Calculated properties

With DFT-LDA, we obtain for Hf₃ZrS₆Se₂ [Pm] (+4.5% (001) biaxial strain) a mean atomic volume of 23 Å³ per atom.
Calculations on alpha-quartz silicon(IV) oxide (-1% uniaxial strain parallel to [112̄0]) with DFT (PBEsol) yield a strain energy Es of 0.417 meV atom⁻¹ and a uniaxial normal stress (compression negative) of -0.683 GPa.
Calculations on TiNiAl [Amm2] with MEAM (force field) yield a mean atomic volume of 14 Å³ per atom.
With hybrid DFT (HSE06), we obtain for orthorhombic CsAgCl₂ a theoretical Eg of 3.8 eV. As measured, it has an optical gap of 4.17 eV (powder, UV-vis spectrum).
With DFT (PBE), we obtain for TaNi₂ [I4/mmm] (+0.75% (100) biaxial strain) a D(E) averaged from about 0.2 eV below to about 0.2 eV above EF of 0.462 states/eV per atom, a ⟨vF⟩ of 4.004 10⁵ m/s, a strain energy Es of 0.987 meV atom⁻¹ and a half-trace of the in-plane stress tensor (compression negative) of 1.645 GPa.
Calculations on ordered Hg₀.₂Zn₀.₈Te [I4̄m2] with SevenNet-l3i5 (machine-learned potential) yield an elastic stiffness constant C44 of 25.51 GPa.
Calculations on hexagonal close-packed nickel (+3% (0001) biaxial strain, out-of-plane dimension fixed) with DFT (PBE) yield a theoretical Eg of 0.0 eV. When unstrained Ni (phase not stated) is measured, the band gap is 0 eV (a metal, no gap).
Calculations on YAl3O6 [R3] with DFT (PBEsol) yield a formation energy of -3.2 eV atom⁻¹.
With PBE+U, we obtain for Mg3Co3B4O12 [R3] a net spin moment of 0.1 Bohr magnetons per atom.
Calculations on Si11C [Cm] (+1.5% shear strain between [010] and [001]) with DFT (PBEsol) yield a D(E) averaged from about 0.4 eV below to about 0.4 eV above EF of 0.092 states/eV per atom, a strain energy Es of 0.753 meV atom⁻¹ and a shearing stress (τ) of 0.872 GPa.
Calculations on WMoCSi [Pmm2] (+1% (100) biaxial strain, out-of-plane dimension fixed) with DFT (PBE) yield a theoretical Eg of 0.0 eV.
With hybrid DFT (HSE06), we obtain for manganese monosulfide [P6₃/mmc] (under 10 GPa pressure) a largest local spin magnetic moment μ_spin of 3.896 μB. In the lab, MnS (α, Fm-3m) at ambient pressure shows an ordered moment of 5 μB (for Mn, low temperature, neutron diffraction).
Calculations on HfNbAlC [P3̄m1] (+1.5% uniaxial strain parallel to [0001]) with TPSS yield a D(E) averaged from about 0.2 eV below to about 0.2 eV above EF of 0.331 states/eV per atom.
With PBE+D3(BJ)+U, we obtain for EuIn₂As₂ [P6₃/mmc] (+2% uniaxial strain parallel to [11̄00]) a theoretical Eg of 0.0 eV. As measured, EuIn2As2 (P63/mmc) has a band gap of 0.1 eV (doped, infrared interband onset).
Calculations on γ-pentatantalum trisilicide (-1% (0001) biaxial strain) with r²SCAN+rVV10 yield a D(E) averaged from about 0.4 eV below to about 0.4 eV above EF of 0.560 states/eV per atom.
With LAK, we obtain for an ultrathin sheet of ordered Hg₀.₅Zn₀.₅Cl₂ (cell parameters taken from HgZnBr₄) an electron affinity of 4.8 eV.
With DFT (PBE), we obtain for YMnNi₂Pb₂ [Amm2] a largest local spin magnetic moment μ_spin of 3.450 μB.
With DFT (PBEsol), we obtain for polar orthorhombic hafnium dioxide [Pca2₁] (+1% (001) biaxial strain) a first-shell O bond distance (max.) of 2.242 Å and a (001) out-of-plane strain of -0.628 %.
Calculations on RuFe [Pm-3m] with DFT (r2SCAN) (remark: doubtful: it includes the strain energy of another functional's geometry) yield a ΔE relative to Cmmm of -73.50 meV atom⁻¹.
Calculations on Sc3B5N8 [Imm2] with PBE+D3(BJ) yield a mean atomic volume of 10 Å³ per atom.
With GFN1-xTB (tight binding), we obtain for ordered Ga₀.₇₅Al₀.₂₅As [Cm] (-4.5% (010) biaxial strain) a strain energy Es of 31.45 meV atom⁻¹ and a half-trace of the in-plane stress tensor (compression negative) of -4.383 GPa.
Calculations on Sn₅MgO₆ [P4mm] (+0.75% (001) biaxial strain) with r²SCAN+D3(BJ) yield a lattice constant a of 3.849 Å, a lattice parameter c of 14.13 Å, a density of 5.663 g/cm3, a mean NN distance of 2.162 Å, a shortest Sn–X distance (X in the first shell) of 2.207 Å and a first-shell Sn bond distance (max.) of 2.254 Å.
With DFT (PBEsol), we obtain for hexagonal tungsten bronze NaW₃O₉ [P6/mmm] a formation energy of -2.3 eV atom⁻¹.
With DFT-LDA, we obtain for K₃Mn₂Cl₇ [I4/mmm] a net spin moment of 0.8 Bohr magnetons per atom.
With Stillinger-Weber (force field), we obtain for hexagonal zinc(II) sulfide (+2.4% (0001) biaxial strain) a strain energy Es of 6.678 meV atom⁻¹ and a half-trace of the in-plane stress tensor (compression negative) of 2.337 GPa.
Calculations on inverse spinel Co₂SnO₄ [Imma] with PBE+U yield a lattice constant a of 6.065 Å, a b of 6.303 Å and a lattice parameter c of 8.775 Å.
With DFT (r2SCAN), we obtain for Sr2SO5 [C2/m] a density of 3.872 g/cm3, a mean NN distance of 1.784 Å, a lattice constant a of 13.25 Å, a b of 5.672 Å, a lattice parameter c of 7.156 Å and a β (conventional cell) of 113.6 degrees.
Calculations on TiSiC₂ [P3m1] (+1.6% (0001) biaxial strain, out-of-plane dimension fixed) with DFT (PBEsol) yield a half-trace of the in-plane stress tensor (compression negative) of 6.849 GPa.
Calculations on Sr₂PbZrO₆ [P4/mmm] with revPBE yield a theoretical minimum direct band gap of 1.183 eV.
With DFT-LDA, we obtain for B1 lead monotelluride (-1% (001) biaxial strain) a mean atomic volume of 31 Å³ per atom. When unstrained PbTe (Fm-3m) is measured, the volume is 33.90 Å³/atom (diffraction).
With DFT (r2SCAN), we obtain for CrPtTe4 [P2/m] (at 4 GPa) a net spin moment of 0.5 Bohr magnetons per atom.
Calculations on strontium titanium oxide [P4mm] with DFT-LDA yield a mean atomic volume of 12 Å³ per atom. When SrTiO3 (Pm-3m) is measured, the volume is 11.91 Å³/atom (diffraction).